Computed values

## fcc Al
PBE results
average volume per atom: 16.4 Å³/atom
experiment: volume 16.41 Å³/atom (diffraction)

## Ga₃N₂P (P3m1, #156)
PBE results
calculated E_gap: 0.00 eV

## Al₄AsP₃ (P4̄3m, #215)
GFN1-xTB (tight binding) results
isotropic shear modulus μ (Hill approximation): 35.77 GPa
E_Hill: 91.63 GPa
max. Γ phonon freq. (computed cell): 379.9 cm⁻¹
alloy formation enthalpy from the F4̄3m parent compounds AlAs and AlP: -21.68 meV atom⁻¹
ν_VRH: 0.281
empirical-model Hv: 5.401 GPa

## Ni2AgGe (Fm-3m), on the lattice of Ni2AgSn
r²SCAN results
N(E) within ~0.2 eV of EF: 0.662 states/eV per atom
Fermi-surface average of vF: 5.098 10⁵ m/s
highest spin magnetic moment among all atomic sites: 0.000 Bohr magnetons

## TiMo (Cmme, #67)
revPBE results
calculated E_gap: 0.00 eV

## Cs₂GeCl₆ (Fm3̄m, #225)
PBEsol results
CBM effective mass: 0.62 m0

## zinc-blende BeTe, +1% uniaxial strain along [111]
PBEsol on HSE06 bands + spin-orbit coupling results
mean mobility of electrons over crystal directions at 300 K: 424.3 cm²/Vs
μn (∥ stress, 300 K): 457.3 cm²/Vs
average μe perpendicular to the stress direction at T = 300 K: 407.8 cm²/Vs
300 K hole mobility μp, avg. over crystal directions: 777.5 cm²/Vs
μh along the stress axis at 300 K: 392.6 cm²/Vs
μp (⊥ stress, avg., 300 K): 969.9 cm²/Vs
experiment: unstrained BeTe (zincblende, F-43m): hole mobility 20 cm²/(V s) (298 K)

## AlB2-type NbB2 (P6/mmm)
rev-vdW-DF2 results
E_form: -0.75 eV atom⁻¹
experiment: formation enthalpy -251.2 kJ/mol (298 K)

## GaAlN₂ (P4/mmm, #123), -3% uniaxial strain along [001]
LDA results
lowest zone-centre optic mode frequency (negative when imaginary): 231.0 cm⁻¹

## antifluorite Na₂Se (Fm3̄m, #225), at 1 GPa
PBEsol results
bulk modulus: 30 GPa

## AlBN2 (P-4m2), +1.5% biaxial strain in the (001) plane
PET-MAD-S 1.6 (machine-learned potential) results
elastic strain energy: 5.618 meV atom⁻¹
direction-averaged in-plane stress σip (positive for tension): 7.287 GPa

## Si₃C (P4̄m2, #115)
PBEsol results
ρ: 2.744 g/cm³
mean nearest-neighbor separation: 2.051 Å
average distance d_avg from Si to the 4 nearest atoms: 2.175 Å
average distance d_avg from C to the 4 nearest atoms: 1.976 Å